First-principles data

monoclinic ordered PdSi0.5Ge0.5 (P2_1), -1% [010] uniaxial strain by r²SCAN (remark: doubtful: it relaxed to a cell whose proportions differ from the given one's by over 8%) => average DOS within approximately ±0.2 eV of the Fermi level 0.261 states/eV per atom, E_strain 0.846 meV per atom, uniaxial stress (+ tensile, − compressive) -1.735 GPa
monoclinic ordered Sn1.5Ge0.5SiN4 (Pm), (100) biaxial strain, ε = -1% by HSE06@PBE => computed min. direct gap 2.334 eV
monoclinic ordered Sn0.5Ge0.5O2 (P2/c), (001) biaxial strain, ε = -2% by SCAN (remark: doubtful) => directionally averaged hole effective mass (harmonic mean) 2.086 mₑ
tetragonal Fe2CoPd intermetallic (P4/mmm), (001) biaxial strain, ε = -3% by vdW-DF-cx => average DOS within approximately ±0.2 eV of the Fermi level 0.919 states/eV per atom, mean Fermi speed 3.023 10⁵ m/s, spin polarisation in the vicinity of the Fermi level -62.95 %, highest spin moment of any atom 2.790 Bohr magnetons
cubic Au3In intermetallic (Pm-3m) by PBE => volume per atom 19.0 Å3/atom [measured: Au3In (Pmmn): volume = 17.98 Å³/atom (diffraction)]
Co2Ag (I4/mmm), -3.6% biaxial strain in the (001) plane, other dimensions held by MACE-MPA-0 (machine-learned potential) => E_strain 34.55 meV per atom, average in-plane stress (tensile positive) -12.75 GPa
tetragonal CoLi2OF2 (P4/nmm) by r²SCAN => net magnetization 0.00 μB/atom
ReTcB4 (C2/m), -0.75% biaxial strain in the (001) plane by PBEsol => lattice parameter a 15.58 Å, unit-cell edge length b 2.863 Å, cell length c 5.009 Å, D_calc 10.25 g/cc, nearest-neighbor distance averaged over all atoms 1.938 Å, minimum first-shell distance around Re 2.207 Å